First-principles data

GGA-PBEsol run on RuCrMo₂N₄ [P3m1], P3m1 ordering, 9% unlike pairs finished: average volume per atom = 9.4 Å³/atom
r²SCAN run on Ir₂Mo₅Ti [P4̄m2] finished: average volume per atom = 15.4 Å³/atom
vdW-DF3-opt2 run on CuPd₂Pt₃ [P3̄m1], at a pressure of 3 GPa finished: average volume per atom = 14.4 Å³/atom
TM run on ordered ScP₀.₅As₀.₅ [P6₃/mmc] finished: computed energy gap = 0.00 eV
optB88-vdW run on CuY₃Se₆ [P1̄], +3% strain along the [001] axis, no transverse cell relaxation finished: DOS near E_F (about ±0.2 eV) = 0.306 states/eV per atom
PET-MAD-S 1.6 (machine-learned potential) run on NbS (niobium monosulfide) [P6₃/mmc], starting prototype: wurtzite finished: formation energy from the elements = -0.67 eV atom⁻¹
LDA run on Al₃CoIr₂ [P4/mmm] finished: DOS near E_F (about ±0.2 eV) = 0.301 states/eV per atom, maximum site-projected spin moment = 0.000 μB
HSE06 run on Sr2LaTaO6 [C2/m], -1% biaxial strain in the (001) plane finished: average volume per atom = 15.0 Å³/atom
r²SCAN run on Ga₃InBP₅ [R3m], -0.75% isotropic strain within the (112̄0) plane finished: average volume per atom = 19.4 Å³/atom
r²SCAN+rVV10 run on C18H19Br2FeN6O3S2 [Cc] (remark: doubtful: the run may have ended in a false, metastable or unconverged electronic or spin state) finished: G_Hill = 4.79 GPa, Hill Young's modulus E_H = 12.84 GPa, maximum site-projected spin moment = 3.831 μB
rVV10 run on C28H24N2O4S4 [P-1] finished: average volume per atom = 10.0 Å³/atom [lab value: volume = 10.78 Å³/atom (296 K, diffraction)]
HSE12 run on TaSn₂MnO₈ [Imm2] finished: total magnetic moment per atom = 0.33 μB per atom